{"compound": "KSbSe2", "space_group": "P-1", "method": "HSE06 hybrid DFT", "calculated band gap [eV]": 2.09}
{"compound": "rubidium iodate", "space_group": "R3m", "method": "HSE06+D3", "calculated band gap [eV]": 3.94, "experiment": "optical gap = 4.0 eV (at an unstated temperature)"}
{"compound": "CaCuSeF", "space_group": "P4/nmm", "method": "DD-r²SCANH with spin-orbit coupling", "calculated band gap [eV]": 3.08}
{"compound": "inverse spinel magnesium orthostannate", "space_group": "Imma", "method": "HSE06 hybrid DFT", "calculated band gap [eV]": 4.52}
{"compound": "Y₂Pt₈B", "space_group": "Amm2", "method": "r2SCAN meta-GGA", "calculated band gap [eV]": 0.00}
{"compound": "NaAlTe₂", "space_group": "I4/mcm", "method": "B3LYP", "calculated band gap [eV]": 2.52}
{"compound": "RbPbAsO₄", "space_group": "P2₁/m", "method": "G0W0 with spin-orbit coupling", "calculated band gap [eV]": 5.16}
{"compound": "YIn₃N₄", "space_group": "Cm", "method": "r2SCAN meta-GGA", "calculated band gap [eV]": 0.68}
{"compound": "Cu₂GaBS₄", "space_group": "I4̄", "method": "r2SCAN meta-GGA", "calculated band gap [eV]": 2.17}
{"compound": "CaAlGeH", "space_group": "P4/nmm", "method": "HSE06 hybrid DFT", "calculated band gap [eV]": 0.14}
{"compound": "Ag2ZnSiS4", "space_group": "Pc", "method": "HSE06 hybrid DFT", "calculated band gap [eV]": 2.96, "experiment": "optical gap = 3.28 eV (at an unstated temperature, by diffuse reflectance spectroscopy)"}
{"compound": "MnIrCl6", "space_group": "Fm-3m", "method": "HSE06 hybrid DFT", "calculated band gap [eV]": 0.00}
{"compound": "Mg₄ZnSe₅", "space_group": "R3m", "method": "HSEsol", "calculated band gap [eV]": 2.95}
{"compound": "MgCdZn2S4", "space_group": "I-4", "method": "G0W0 with spin-orbit coupling", "calculated band gap [eV]": 3.70}
{"compound": "WAl", "space_group": "Pm-3m", "method": "r2SCAN meta-GGA", "calculated band gap [eV]": 0.00}
{"compound": "LaBiO₂I₂", "space_group": "Pmma", "method": "DD-r²SCANH with spin-orbit coupling", "calculated band gap [eV]": 3.51}
{"compound": "RbAg₂AsO₄", "space_group": "I4̄2m", "method": "HSE06 hybrid DFT", "calculated band gap [eV]": 2.07}
{"compound": "Sr₂BiTaO₆", "space_group": "C2/m", "method": "G0W0 with spin-orbit coupling", "calculated band gap [eV]": 3.20}
{"compound": "K₃Ca₂BiO₆", "space_group": "C2/m", "method": "HSE06 hybrid DFT", "calculated band gap [eV]": 3.34}
{"compound": "MgCr₂V₂Se₈", "space_group": "Imm2", "method": "r2SCAN meta-GGA", "calculated band gap [eV]": 0.24}
{"compound": "BaPt(BO3)2", "space_group": "R-3", "method": "HSE06 hybrid DFT", "calculated band gap [eV]": 3.93}
{"compound": "HgGa₄P₄Se", "space_group": "R3m", "method": "HSE06 hybrid DFT", "calculated band gap [eV]": 1.70}
{"compound": "Sb(N₃)Cl₄", "space_group": "P2₁/c", "method": "r²SCAN+rVV10", "calculated band gap [eV]": 2.27}
{"compound": "Cd2BeTe3", "space_group": "Cc", "method": "HSE06 hybrid DFT", "calculated band gap [eV]": 2.26}
{"compound": "SrFe₂OS₂", "space_group": "Pmmn", "method": "r2SCAN meta-GGA", "calculated band gap [eV]": 0.51}
{"compound": "Mg2VN3", "space_group": "Cmc21", "method": "DD-RSH-CAM", "calculated band gap [eV]": 3.75}
{"compound": "HfMoGe", "space_group": "Pnma", "method": "r2SCAN meta-GGA", "calculated band gap [eV]": 0.00}
{"compound": "aluminum orthoarsenate", "space_group": "I4̄", "method": "DD-r²SCANH with spin-orbit coupling", "calculated band gap [eV]": 9.57}
{"compound": "Sc3Cu2Hg4", "space_group": "P-6", "method": "r2SCAN meta-GGA", "calculated band gap [eV]": 0.00}
{"compound": "rock-salt SrTe", "space_group": "Fm-3m", "method": "HSE06 hybrid DFT", "calculated band gap [eV]": 2.45, "experiment": "smallest direct gap = 3.6 eV (optical spectroscopy)"}
{"compound": "palladous sulfate", "space_group": "C2/c", "method": "HSE06 hybrid DFT", "calculated band gap [eV]": 3.15}
{"compound": "NKN", "space_group": "Pm", "method": "HSEsol", "calculated band gap [eV]": 3.33}